First-principles data

formula; space group; case; functional; mean atomic volume [Å³ per atom]; experiment
rhombohedral Zn3Ni3MgO8; No. 166; -; PBE+U; 10.0; -
cubic Laves phase PbAu2; -; -; GGA-PBE; 22.2; volume = 20.75 Å³/atom (diffraction)
tetragonal TiZrSr2O6; No. 123; -; rigid-ion Morse (force field); 13.3; -
cubic Al16Co7Zr6; No. 225; under uniaxial strain of +1% in the [001] direction; EAM (force field); 16.3; -
Nb3WO8; Immm; -1.5% uniaxial strain along [010]; GGA-PBEsol; 11.4; -
tetragonal CuAlTi2; No. 123; -; PET-OMat-S (machine-learned potential); 15.3; -
B2 PdBe; No. 221; -; GGA-PBE; 11.3; volume = 11.13 Å³/atom (diffraction)
tetragonal Mo2Ti2CN; No. 119; at a pressure of 6 GPa; PET-OMat-S (machine-learned potential); 12.3; -
Pt2Ru3; I4/mmm; +0.8% biaxial strain in the (001) plane; GGA-PBE; 14.6; -
rhombohedral Mo2WHf2C5; No. 166; ε_biax = -1% in the (0001) plane; PET-OMat-S (machine-learned potential); 11.1; -
monoclinic Al4N3F3; No. 5; ε_biax = +1% in the (001) plane; GGA-PBE; 10.1; -
CoNiSi4; C2/m; -; PET-MAD-S 1.6 (machine-learned potential); 12.6; -
cubic PdPt; No. 227; -; r²SCAN; 15.1; -
rutile TiO2; P42/mnm; -0.75% biaxial strain in the (001) plane; Buckingham (force field); 10.0; unstrained TiO2 (P42/mnm): volume = 10.41 Å³/atom (diffraction)
monoclinic Ru3WO8; No. 12; -; PET-OMAD-S (machine-learned potential); 10.6; -
ScGeSbTe4; I-4m2; -0.75% biaxial strain in the (001) plane; GGA-PBE; 30.6; -